At the r2SCAN level, rhombohedral ZnGeP2 (R3m) shows a volume of 20.1 Å³/atom. In experiments on ZnGeP2 (I-42d), the volume is 20.05 Å³/atom (diffraction).
At the PET-OMAD-S (machine-learned potential) level, tetragonal KMg4PAs2 (P4/mmm) shows a volume of 24.1 Å³/atom.
According to r2SCAN, Mo4Ru5Al (P4/mmm) (+2.25% shear strain between [100] and [001]) has a mean distance to the nearest neighbour of 2.651 Å, a shortest distance from Mo to its first shell of neighbours of 2.652 Å and a longest distance from Mo to its first shell of neighbours of 2.826 Å.
At the GW (G0W0@r2SCAN) level, tetragonal Ge2SiN4 (I-42d) (uniaxially strained by -2% along [001]) shows an onset of strong absorption (10 per μm) of 6.117 eV, a reflectance at 589 nm of 12.81 %, a refractive index at 589 nm of 2.115, an extinction coefficient at 589 nm of 0.000, a refractive index at 193 nm of 2.570 and an extinction coefficient at 193 nm of 0.194.
According to r2SCAN+D3(BJ), monoclinic C2H6Ca (P21/c) (remark: doubtful) has a hole mass (harmonic mean over directions) of 1.640 m_e.
At the r2SCAN level, HfTi3CN2 (P1) shows a lattice constant a of 5.880 Å, a lattice constant b of 5.940 Å, a lattice constant c of 6.093 Å, a density of 7.356 g/cm³, a mean distance to the nearest neighbour of 2.098 Å and a shortest distance from C to its first shell of neighbours of 2.081 Å.
At the MACE-MPA-0 (machine-learned potential) level, HfV2N3 (P21/m) shows a bulk modulus of 198 GPa.
At the HSE06+D3(BJ) level, monoclinic C28H20N2O2S2 (P21/c) (P = 1.5 GPa) shows a calculated band gap of 1.70 eV.
At the PET-OMat-S (machine-learned potential) level, triclinic SrAg2SnS3Se (P1) shows a shear modulus (Hill average) of 10.25 GPa, a Young's modulus (Hill average) of 27.53 GPa, a Poisson's ratio (Hill average) of 0.343, a longitudinal speed of sound in a polycrystal of 2.981 km/s, a transverse speed of sound in a polycrystal of 1.456 km/s and an elastic Debye temperature of 165.1 K.
At the EAM (force field) level, TaTi3Co12 (Immm) (at 4.5 GPa) (remark: doubtful: it relaxed to a cell whose proportions differ from the given one's by over 8%) shows a volume of 12.2 Å³/atom.
At the PBEsol level, monoclinic Sr2Ca3Ni2 (C2/m) shows a bulk modulus of 25 GPa.
According to PBEsol, monoclinic MnRh2Cu6 (C2/m) has a net magnetic moment of 0.41 μB/atom.
According to MACE-MPA-0 (machine-learned potential), trigonal LaInGeN2O2 (P3m1) (fixed LaYGeN2O2 cell) has an elastic constant C11 of 78.84 GPa, an elastic constant C12 of 107.8 GPa, an elastic constant C13 of 58.36 GPa, an elastic constant C33 of 168.0 GPa and an elastic constant C44 of 14.28 GPa.
At the HSE06 level, CdZnSe2 (Pmc21) shows a density of 5.373 g/cm³, a mean distance to the nearest neighbour of 2.516 Å, a lattice constant a of 4.163 Å, a lattice constant b of 7.276 Å, a lattice constant c of 6.852 Å and a mean distance from the Cd site to its 4 nearest neighbours of 2.651 Å.
According to LDA, rhombohedral LiSbSe2 (R-3m) has a hole mass (harmonic mean over directions) of 0.639 m_e, a shear modulus (Hill average) of 30.40 GPa, a Young's modulus (Hill average) of 75.63 GPa, an elastic constant C11 of 98.16 GPa and an elastic constant C12 of 28.96 GPa.
At the HSE12s level, tetragonal Fe4MnCoPt4Ni2 (P4mm) shows a density of states within about 0.4 eV of the Fermi level of 0.297 states/eV per atom, a spin polarisation near the Fermi level of -31.11 % and a largest spin moment on one atom of 4.218 μB.
According to rev-vdW-DF2, orthorhombic GeS (Imma) has a density of states within about 0.2 eV of the Fermi level of 0.084 states/eV per atom.
According to PBEsol, tetragonal Fe6Co2MnNi (P4mm) (P4mm site ordering, fraction of unlike pairs = 14%) has a lattice constant a of 2.797 Å, a lattice constant c of 14.01 Å, a density of 8.584 g/cm³ and a mean distance to the nearest neighbour of 2.417 Å.
According to MACE-MPA-0 (machine-learned potential), orthorhombic Pb2MgSbBi (Cmc21) has a shear modulus (Hill average) of 9.21 GPa, a Young's modulus (Hill average) of 25.05 GPa, a Poisson's ratio (Hill average) of 0.360, a longitudinal speed of sound in a polycrystal of 2.326 km/s, a transverse speed of sound in a polycrystal of 1.087 km/s and an elastic Debye temperature of 113.8 K.
According to HSE06, orthorhombic CsKMoOF5 (Imm2) (biaxially strained by +1% in the (010) plane) has a net magnetic moment of 0.11 μB/atom.
At the PBEsol level, LaFeSi2 (Cmcm) shows a lattice constant a of 4.117 Å, a lattice constant b of 16.93 Å, a lattice constant c of 4.015 Å, a density of 5.953 g/cm³ and a mean distance to the nearest neighbour of 2.498 Å.
At the evGW0@PBEsol level, tetragonal K2LiAg3V2O8 (P-4) (biaxially strained by -1% in the (001) plane) shows a calculated smallest direct gap of 3.503 eV.
At the r2SCAN level, monoclinic NbMoW5 (Cm) (biaxially strained by +1.5% in the (001) plane) shows a lattice constant a of 7.925 Å, a lattice constant b of 4.573 Å, a lattice constant c of 6.881 Å, a density of 15.99 g/cm³, a mean distance to the nearest neighbour of 2.701 Å and a shortest distance from Nb to its first shell of neighbours of 2.733 Å.
At the r2SCAN+rVV10 level, tetragonal WCo3Si5 (I-4m2) shows a formation energy of -0.33 eV/atom.